DFT results

Compound; Symmetry; Case; Method; Remark; Result; measured
YB2C2; P4/mbm; dilute Cu solute; r²SCAN; -; "Cu solution enthalpy 2.09 eV; enthalpy of solution of Cu at saturation 2.09 eV; relaxation volume of the Cu solute 0.7 Å^3; change in heat of solution ΔH_sol on going from the elemental reference to saturation 0.00 eV"; -
PbScIn9Hf(BO3)12; P3; -; DD-r2SCANH with spin-orbit coupling; -; theoretical E_gap 5.15 eV; -
SbAsI6; R3, no. 146; -; r2SCAN+rVV10; -; "modulus of rigidity (G) 9 GPa; Young's modulus E 21 GPa"; -
ordered In0.25Al0.75Sb; Pmc21, no. 26; -; r²SCAN; -; "D_calc 4.61 g/cc; energy above the convex hull of competing phases 13 meV per atom; cohesive energy 3.17 eV atom⁻¹"; -
NbAg2; Cmme, no. 67; -; r²SCAN; -; V/N 17.5 Å³ per atom; -
(110)-oriented Sr2PdBON surface; P4/nmm, no. 129; -; r2SCAN+rVV10; -; surface energy γ 0.89 J m⁻²; -
ScGaTe3; R3m, no. 160; -; the study of doping limits (r2SCAN+rVV10, against HSE06's band edges); -; "Fermi-level limit for hole doping, measured upward from the top of the valence band -0.49 eV; n-type pinning energy below the CBM 0.10 eV"; -
Ca2Ni5O12; P-1, no. 2; -; r2SCAN+U; -; V/N 11.2 Å³ per atom; -
Li2Be7Nb2O11; P3m1; -; r²SCAN; -; total magnetic moment per atom 0.00 Bohr magnetons per atom; -
LiMg2InTe4; I-4, no. 82; -; the study of doping limits (r2SCAN, against HSE06's band edges); -; "Fermi-level limit for hole doping, measured upward from the top of the valence band 0.88 eV; n-type pinning energy below the CBM 0.49 eV; min(n-type doping limit below CBM, p-type doping limit above VBM) 0.49 eV"; -
Al35P36H3; P3m1; -; HSE06; -; theoretical E_gap 2.67 eV; -
(11-20)-oriented CuNO3 surface; R-3c, no. 167; -; r²SCAN; -; surface energy γ 0.36 J m⁻²; -
Sr2Sb; I4/mmm; -; r2SCAN+rVV10; -; bulk elastic modulus 31 GPa; -
(010)-oriented In4Ga2O9 surface; Cmcm, no. 63; -; r²SCAN; -; IP 6.18 eV; -
SrSiN2; I-42d, no. 122; -; r²SCAN; -; E_form -1.33 eV atom⁻¹; -
wurtzite-derived Mg2PN3; -; -; r²SCAN; -; ion-clamped dielectric constant (r²SCAN) 3.97; -
Rb2Si4O9; P63/m; -; DD-r2SCANH with spin-orbit coupling; -; theoretical E_gap 8.94 eV; -
Li4Cr2Si3O10; C2/c, no. 15; neutral point defect V_{O}, O-rich conditions; r2SCAN+U; -; E_f 5.67 eV; -
Ti3Pt7Au4; Cmmm; -; r²SCAN; -; "D_calc 17.30 g/cc; energy above the convex hull of competing phases 41 meV per atom; cohesive energy 5.47 eV atom⁻¹; electronic density of states at the Fermi level N(EF) 0.33 per eV per atom"; -
AgF3; C2/c, no. 15; -; HSE06; -; "theoretical min. direct gap 2.11 eV; theoretical Eg^SOC 1.90 eV"; -
chalcopyrite BeSnAs2; -; -; r²SCAN; -; ion-clamped dielectric constant (r²SCAN) 11.40; -
Sb2(SeO6)(SO4)2; R-3, no. 148; -; r2SCAN+rVV10; -; theoretical E_gap 2.53 eV; -
GdCuGe24Si32BP5; P1; -; r²SCAN; the magnetic order is undecided; "largest atomic magnetic moment 6.95 Bohr magnetons; Js 0.06 T; energy of the lowest non-ferromagnetic order relative to the ferromagnetic state 0.0 meV per magnetic atom"; -
Sr2MnCu2N; Cmmm; -; r²SCAN; -; bulk elastic modulus 56 GPa; -
Nd3SiTe2; Immm, no. 71; neutral point defect V_{Te}, Te-rich conditions; r2SCAN+rVV10; -; E_f 4.36 eV; -
BiSb3Te3; R-3m, no. 166; -; r2SCAN+rVV10; -; "modulus of rigidity (G) 22 GPa; Young's modulus E 53 GPa"; -
BaGdO2; R-3m, no. 166; -; r²SCAN; -; E_form -2.95 eV atom⁻¹; -
Fr2O; Fd-3m; -; r2SCAN+rVV10; -; total magnetic moment per atom 0.00 Bohr magnetons per atom; -
rock-salt YN; Fm-3m, no. 225; point defect H_{i}; r²SCAN; -; "effective volume of one added hydrogen atom 2.3 Å^3; H-induced change in net cell magnetic moment (one atom added) 0.00 Bohr magnetons"; -
CaScAlSiO6; P21/c, no. 14; -; r²SCAN; -; "D_calc 3.35 g/cc; energy above the convex hull of competing phases 11 meV per atom; cohesive energy 6.59 eV atom⁻¹"; -
Ta2O5; C2221, no. 20; -; HSE06; -; theoretical min. direct gap 4.61 eV; Ta2O5 (Amm2): band gap 4.0 eV (powder, diffuse reflectance)
Si3C2S2; P-4m2; -; r2SCAN+rVV10; -; "D_calc 2.82 g/cc; energy above the convex hull of competing phases 88 meV per atom; cohesive energy 5.57 eV atom⁻¹"; -